Simulation summary

We ran r2SCAN on orthorhombic Ta₅Al intermetallic [Cmmm] (+2.25% uniaxial strain along [010]) and found that its lattice constant a is 4.492 Å, its lattice constant b is 13.93 Å, its lattice constant c is 3.415 Å, its density is 14.48 g/cm³, its mean distance to the nearest neighbour is 2.819 Å and its shortest distance from Ta to its first shell of neighbours is 2.815 Å.
We ran PBEsol on orthorhombic RhNi₃ intermetallic [Pmmn] and found that its lattice constant a is 4.098 Å, its lattice constant b is 5.043 Å, its lattice constant c is 4.384 Å, its density is 10.23 g/cm³ and its mean distance to the nearest neighbour is 2.490 Å.
We ran r2SCAN on rhombohedral Sc₄Ir₃ intermetallic [R3̄m] and found that its lattice constant a is 4.518 Å, its lattice constant c is 22.08 Å, its density is 9.655 g/cm³ and its mean distance to the nearest neighbour is 2.747 Å.
We ran HSE06+D3 on thiourea (CH₄N₂S) [Pnma] and found that its lattice constant a is 7.442 Å, its lattice constant b is 8.490 Å, its density is 1.461 g/cm³, its mean distance to the nearest neighbour is 1.139 Å, its shortest distance from S to its first shell of neighbours is 1.703 Å and its longest distance from S to its first shell of neighbours is 1.703 Å. Experiment gives it a = 7.657, b = 8.588, c = 5.485 Å (diffraction, on the paper's own axes).
When orthorhombic scandium lead niobium oxide ScPb₂NbO₆ [Amm2] is calculated with r2SCAN, the lattice constant a is 8.063 Å, the lattice constant b is 5.841 Å, the lattice constant c is 5.947 Å, the density is 7.688 g/cm³ and the mean distance to the nearest neighbour is 2.033 Å.
We ran r2SCAN on orthorhombic PdO₂F [C222₁] and found that its lattice constant a is 5.637 Å, its lattice constant b is 6.443 Å, its lattice constant c is 5.063 Å, its density is 5.686 g/cm³, its mean distance to the nearest neighbour is 1.672 Å and its shortest distance from O to its first shell of neighbours is 1.316 Å.
When trigonal titanium yttrium nitride Ti₆Y₂N [P3̄m1] (at 4.5 GPa) is calculated with r2SCAN, the lattice constant a is 6.279 Å, the lattice constant c is 4.743 Å, the density is 4.912 g/cm³, the mean distance to the nearest neighbour is 2.274 Å, the shortest distance from Y to its first shell of neighbours is 3.046 Å and the longest distance from Y to its first shell of neighbours is 3.143 Å.
When monoclinic Rh₂Pt₅ intermetallic [C2/m] (+1% uniaxial strain along [100]) is calculated with r2SCAN, the lattice constant a is 8.815 Å, the lattice constant b is 3.886 Å, the lattice constant c is 6.165 Å, the density is 18.77 g/cm³, the mean distance to the nearest neighbour is 2.730 Å and the shortest distance from Pt to its first shell of neighbours is 2.722 Å.
When Hf2VS6 [R-3] (at 2 GPa) is calculated with r²SCAN+D3(BJ), the lattice constant a is 6.040 Å, the lattice constant c is 16.72 Å, the density is 5.659 g/cm³, the mean distance to the nearest neighbour is 2.422 Å, the shortest distance from Hf to its first shell of neighbours is 2.506 Å and the longest distance from Hf to its first shell of neighbours is 2.507 Å.
When In2Al5P3As4 [R3m] (at 1 GPa) is calculated with r2SCAN, the lattice constant a is 4.017 Å, the lattice constant c is 69.10 Å, the density is 3.905 g/cm³, the mean distance to the nearest neighbour is 2.436 Å, the shortest distance from Al to its first shell of neighbours is 2.347 Å and the longest distance from Al to its first shell of neighbours is 2.457 Å.
We ran r²SCAN+D3(BJ) on tetragonal magnesium gold fluoride MgAu₂F₁₂ [P4̄m2] and found that its lattice constant a is 5.928 Å, its lattice constant c is 6.412 Å, its density is 4.763 g/cm³ and its mean distance to the nearest neighbour is 1.946 Å.
When orthorhombic CrAu₂ intermetallic [Pnma] (at 6 GPa) is calculated with PBEsol, the lattice constant a is 4.859 Å, the lattice constant b is 4.595 Å, the lattice constant c is 8.335 Å, the density is 15.91 g/cm³, the mean distance to the nearest neighbour is 2.741 Å and the shortest distance from Au to its first shell of neighbours is 2.723 Å.
We ran r2SCAN on TiO2(B) [C2/m] and found that its lattice constant a is 12.21 Å, its lattice constant b is 3.744 Å, its lattice constant c is 6.560 Å, its density is 3.699 g/cm³, its mean distance to the nearest neighbour is 1.856 Å and its β of the conventional cell is 107.0 °. Experimentally, it has a = 12.197, b = 3.754, c = 6.535 Å (on the paper's own axes) and a density of 3.73 g/cm³ (TiO2(B), monoclinic).
We ran HSE06+D3 on CCl3F3Si [C2/m] and found that its lattice constant a is 11.88 Å, its lattice constant b is 9.357 Å, its lattice constant c is 6.330 Å, its density is 1.923 g/cm³, its mean distance to the nearest neighbour is 1.669 Å and its β of the conventional cell is 92.84 °. When it is measured, a = 11.644, b = 9.383, c = 6.227 Å (single crystal, single-crystal X-ray diffraction, on the paper's own axes).
When C6H11AuCl2S3 [P212121] (-1% uniaxial strain along [001]) is calculated with HSE06+D3, the lattice constant a is 8.421 Å, the lattice constant b is 9.185 Å, the lattice constant c is 14.91 Å, the density is 2.575 g/cm³, the mean distance to the nearest neighbour is 1.336 Å and the shortest distance from H to its first shell of neighbours is 1.089 Å. In experiments on C6H11AuCl2S3 (P212121), a = 8.44, b = 9.092, c = 14.985 Å (173 K, diffraction, on the paper's own axes).
When TaCo2 [Fd-3m] (spins ferromagnetic) is calculated with PBEsol, the lattice constant a is 6.638 Å, the density is 13.57 g/cm³ and the mean distance to the nearest neighbour is 2.482 Å. In the lab, TaCo2 (α, MgZn2 type, P63/mmc) shows a density of 12.73 g/cm³ (X-ray density, X-ray diffraction). In the lab, TaCo2 (MgCu2 type (C15), Fd-3m) shows a = 6.759 Å (X-ray diffraction).
We ran r2SCAN on orthorhombic Co₄PdNi intermetallic [Amm2] and found that its lattice constant a is 4.055 Å, its lattice constant b is 2.570 Å, its lattice constant c is 13.19 Å, its density is 9.684 g/cm³ and its mean distance to the nearest neighbour is 2.461 Å.
When Ba2LuWO6 [P4/mmm] is calculated with r2SCAN, the lattice constant a is 4.210 Å, the lattice constant c is 8.276 Å, the density is 8.258 g/cm³, the mean distance to the nearest neighbour is 2.194 Å, the shortest distance from Ba to its first shell of neighbours is 2.896 Å and the longest distance from Ba to its first shell of neighbours is 3.008 Å.
We ran r2SCAN on Mn2CoPt2Ni3 [Amm2] and found that its lattice constant a is 3.730 Å, its lattice constant b is 7.453 Å, its lattice constant c is 7.355 Å, its density is 11.94 g/cm³ and its mean distance to the nearest neighbour is 2.541 Å.
We ran r²SCAN+D3(BJ) on tetragonal S [I4/mmm] and found that its lattice constant a is 3.049 Å, its lattice constant c is 9.492 Å, its density is 2.414 g/cm³, its mean distance to the nearest neighbour is 1.879 Å, its shortest distance from S to its first shell of neighbours is 1.879 Å and its longest distance from S to its first shell of neighbours is 1.879 Å. In experiments on S (S8 molecular solid, Fddd), the density is 2.07 g/cm³ (298 K).
When tetragonal LiBGeS₄ [I4̄] (I-4 order with 100% unlike pairs) is calculated with r2SCAN, the lattice constant a is 5.550 Å, the lattice constant c is 8.659 Å, the density is 2.722 g/cm³ and the mean distance to the nearest neighbour is 2.044 Å.
We ran r2SCAN on monoclinic MgLaPt intermetallic [C2/m] (at 2 GPa) and found that its lattice constant a is 11.45 Å, its lattice constant b is 4.732 Å, its lattice constant c is 5.479 Å, its density is 8.175 g/cm³, its mean distance to the nearest neighbour is 2.708 Å and its mean distance from the Pt site to its 9 nearest neighbours is 2.945 Å.
We ran r2SCAN on cubic hafnium rhodium boride HfRh₃B [Pm3̄m] and found that its lattice constant a is 4.095 Å, its density is 12.04 g/cm³ and its mean distance to the nearest neighbour is 2.217 Å.
When In2Al2Ga2Te5Se [Cm] (+3% uniaxial strain along [010]) is calculated with HSE06+D3, the lattice constant a is 17.68 Å, the lattice constant b is 4.229 Å, the lattice constant c is 10.74 Å, the density is 4.874 g/cm³, the mean distance to the nearest neighbour is 2.615 Å and the shortest distance from Ga to its first shell of neighbours is 2.426 Å.